C15 CaPd2 (Fd-3m), Cd substituting for Pd, 1 in 16 by DFT-PBE → unit-cell parameter a 7.785 Å, mean dopant–neighbour distance over the 6 closest atoms 2.746 Å, per-atom volume change ΔV/V$_{0}$ 1.731 %
ordered In$_{0.5}$Ga$_{0.5}$As (P3m1), tin atom occupying an arsenic lattice site (Sn$_\text{As}$) (next to 1 Ga and 3 In), 1 in every 18 substituted by DFT-PBE → unit-cell parameter a 4.217 Å, unit-cell parameter c 7.024 Å, mean dopant–neighbour distance over the 4 closest atoms 2.722 Å, per-atom volume change ΔV/V$_{0}$ 1.188 %
Sn$_{3}$HfS$_{8}$ (P2/m), arsenic atom occupying a sulfur lattice site (As$_\text{S}$) (site 2 of 4), with 6.25% arsenic by PBE+D3(BJ) → unit-cell parameter a 6.357 Å, b-axis lattice constant 3.628 Å, unit-cell parameter c 11.73 Å, mean dopant–neighbour distance over the 3 closest atoms 2.744 Å, per-atom volume change ΔV/V$_{0}$ 0.658 %
SbSeI (Pnma) by PBE+D3(BJ) → unit-cell parameter a 8.619 Å, b-axis lattice constant 4.112 Å, unit-cell parameter c 10.42 Å; vs experiment: a = 8.708, b = 4.131, c = 10.422 Å (on the paper's own axes)
Sr2TiNbO6 (P4/mmm) by DFT-r2SCAN → unit-cell parameter a 5.616 Å, unit-cell parameter c 3.985 Å, ρ 5.445 g/cm3, average distance from each atom to its closest neighbor 2.148 Å, average nearest-neighbor distance around Sr (CN = 12) 2.811 Å
ferroelectric NbLiO$_{3}$ (R3c), tantalum atom occupying a niobium lattice site (Ta$_\text{Nb}$), 1 in every 8 substituted by DFT (LDA) → unit-cell parameter a 5.074 Å, unit-cell parameter c 13.69 Å, mean dopant–neighbour distance over the 6 closest atoms 1.982 Å, per-atom volume change ΔV/V$_{0}$ 0.056 %
ordered In$_{0.5}$Ga$_{0.5}$Bi (P3m1) by DFT-PBE → unit-cell parameter a 4.685 Å, unit-cell parameter c 7.724 Å, ρ 6.813 g/cm3, average distance from each atom to its closest neighbor 2.840 Å, shortest interatomic distance 2.802 Å
NaI (Fm$\bar{3}$m), silver atom occupying a sodium lattice site (Ag$_\text{Na}$), 1 in every 16 substituted by DFT-PBEsol → unit-cell parameter a 6.378 Å, mean dopant–neighbour distance over the 6 closest atoms 3.066 Å, per-atom volume change ΔV/V$_{0}$ -1.321 %
Al$_{2}$ScGaO$_{6}$ (R3) by DFT-PBEsol → unit-cell parameter a 4.979 Å, unit-cell parameter c 13.24 Å
MoWTaP$_{3}$ (P3m1), sulfur atom occupying a phosphorus lattice site (S$_\text{P}$) (next to 3 Ta and 3 W), 1 in every 12 substituted by DFT-r2SCAN → unit-cell parameter a 3.256 Å, unit-cell parameter c 9.701 Å, mean dopant–neighbour distance over the 6 closest atoms 2.497 Å, per-atom volume change ΔV/V$_{0}$ -0.100 %
SnGeSb$_{2}$Te$_{5}$ (Cm) by DFT-PBE → unit-cell parameter a 13.90 Å, b-axis lattice constant 6.212 Å, unit-cell parameter c 9.809 Å, ρ 5.912 g/cm3, average distance from each atom to its closest neighbor 2.904 Å, lattice parameter β (conventional cell) 134.6 °; vs experiment: SnGeSb2Te5 (trigonal, P-3m1): density 6.46 g/cm³ (X-ray density)
GeSe$_{2}$ (I$\bar{4}$2d), chlorine atom occupying a selenium lattice site (Cl$_\text{Se}$), 1 in every 16 substituted by DFT-PBE → unit-cell parameter a 6.078 Å, unit-cell parameter c 9.807 Å, mean dopant–neighbour distance over the 2 closest atoms 2.449 Å, per-atom volume change ΔV/V$_{0}$ 2.429 %
Al$_{6}$Cu$_{5}$Ir (Pmmm), iron atom occupying a copper lattice site (Fe$_\text{Cu}$) (next to 8 Al, 5 Cu and 1 Ir), 1 in every 10 substituted by DFT-PBEsol → unit-cell parameter a 2.944 Å, b-axis lattice constant 5.924 Å, unit-cell parameter c 8.828 Å, mean dopant–neighbour distance over the 14 closest atoms 2.691 Å, per-atom volume change ΔV/V$_{0}$ -1.042 %
Hf2S (P63/mmc) by DFT-PBE → unit-cell parameter a 3.383 Å, unit-cell parameter c 11.79 Å, ρ 11.06 g/cm3, average distance from each atom to its closest neighbor 2.628 Å, shortest interatomic distance 2.628 Å; vs experiment: a = 3.37, c = 11.79 Å (anti-2Ha-NbS2 type), density 11 g/cm³ (x-ray)
monoclinic AlGaO$_{3}$ by DFT-PBEsol → unit-cell parameter a 12.11 Å, b-axis lattice constant 3.000 Å, unit-cell parameter c 5.718 Å
Fe3Pt3Pd2Ni4 (Pmm2), Mn substituting for Ni (site 4 of 4), 12.5% Mn by DFT-PBE → unit-cell parameter a 3.775 Å, b-axis lattice constant 3.803 Å, unit-cell parameter c 11.18 Å, mean dopant–neighbour distance over the 12 closest atoms 2.690 Å, per-atom volume change ΔV/V$_{0}$ 0.863 %